Simulation summary

Compound & Symmetry & Case & Functional & Result & experiment \\
\hline
Sr3Hf3In2C2 & P-4m2 & - & r2SCAN & cell parameter a 4.828 Å; cell length c 9.958 Å; theoretical density 7.527 g/cm^3; average nearest-neighbor distance 2.566 Å & - \\
Ho3Co4P4 & Immm & - & PBE & cell parameter a 3.842 Å; length of lattice vector b 6.599 Å; cell length c 12.74 Å & - \\
Co3Ag3Sn2 & R3m & spins ferromagnetic & PBE & cell parameter a 4.425 Å; cell length c 23.65 Å; theoretical density 9.167 g/cm^3; average nearest-neighbor distance 2.613 Å & - \\
MgPbGe2N4 & Cm & at 2.5 GPa & PBE & cell parameter a 9.169 Å; length of lattice vector b 5.629 Å; cell length c 5.225 Å; theoretical density 6.419 g/cm^3; average nearest-neighbor distance 1.934 Å; minimum first-shell distance around Pb 2.309 Å & - \\
In3PSb2 & P3m1 & - & PBEsol & cell parameter a 4.459 Å; cell length c 10.96 Å; theoretical density 5.447 g/cm^3; average nearest-neighbor distance 2.682 Å & - \\
NaLiCu2O4 & P-1 & ε_biax = +1% in the (010) plane & PBE & cell parameter a 3.475 Å; length of lattice vector b 5.140 Å; cell length c 5.300 Å; theoretical density 4.108 g/cm^3; average nearest-neighbor distance 1.952 Å; minimum first-shell distance around Li 2.146 Å & - \\
Pb4SnS4Se & R3m & ε_biax = -0.8% in the (11-20) plane & PBE & cell parameter a 4.236 Å; cell length c 51.71 Å; theoretical density 7.110 g/cm^3; average nearest-neighbor distance 2.967 Å; minimum first-shell distance around Se 3.058 Å; distance from Se to its farthest first-shell neighbor 3.080 Å & - \\
VMo3Ge4Si4 & Imm2 & ε_biax = -1.2% in the (001) plane & PBE & cell parameter a 4.556 Å; length of lattice vector b 9.113 Å; cell length c 8.133 Å; theoretical density 7.295 g/cm^3; average nearest-neighbor distance 2.611 Å; minimum first-shell distance around Si 2.587 Å & - \\
GeSi2 & Cm & +1% strain applied along the [100] axis & PBEsol & cell parameter a 14.63 Å; length of lattice vector b 3.885 Å; cell length c 9.264 Å; theoretical density 3.382 g/cm^3; average nearest-neighbor distance 2.371 Å; minimum first-shell distance around Ge 2.396 Å & - \\
Gd2Ir3Pb5 & Cmc21 & - & PBE+U & cell parameter a 4.516 Å; length of lattice vector b 27.82 Å; cell length c 7.556 Å & - \\
MnFe2Co & P3m1 & - & PBE & cell parameter a 2.470 Å; cell length c 7.908 Å; theoretical density 8.965 g/cm^3; average nearest-neighbor distance 2.417 Å & - \\
WMo2 & C2/m & ε_biax = +1% in the (001) plane & PBEsol & cell parameter a 9.505 Å; length of lattice vector b 4.484 Å; cell length c 5.419 Å; theoretical density 13.32 g/cm^3; average nearest-neighbor distance 2.708 Å; minimum first-shell distance around W 2.708 Å & - \\
ZrNb3Mo2N6 & P3m1 & ε_biax = +2.4% in the (0001) plane & PBE & cell parameter a 3.007 Å; cell length c 17.26 Å; theoretical density 7.939 g/cm^3; average nearest-neighbor distance 2.237 Å; minimum first-shell distance around Nb 2.228 Å; distance from Nb to its farthest first-shell neighbor 2.272 Å & - \\
Nb & - & - & PBE & cell parameter a 3.306 Å; theoretical density 8.538 g/cm^3; average nearest-neighbor distance 2.863 Å & a = 3.299 Å (bcc), density 8.6 g/cm³ (wire) \\
RbInVO4 & Imm2 & - & PBE+U & cell parameter a 5.904 Å; length of lattice vector b 9.342 Å; cell length c 10.65 Å & - \\
AsI3 & R-3 & -1% uniaxial strain along [1-100] & r2SCAN+D3(BJ) & cell parameter a 7.142 Å; cell length c 20.67 Å; theoretical density 4.941 g/cm^3; average nearest-neighbor distance 2.673 Å; minimum first-shell distance around As 2.672 Å; distance from As to its farthest first-shell neighbor 3.198 Å & unstrained AsI3 (R-3): density 4.69 g/cm³ (298 K); unstrained AsI3 (rhombohedral molecular, R-3): a = 7.208, c = 21.415 Å (300 K, hexagonal setting, synchrotron powder XRD) \\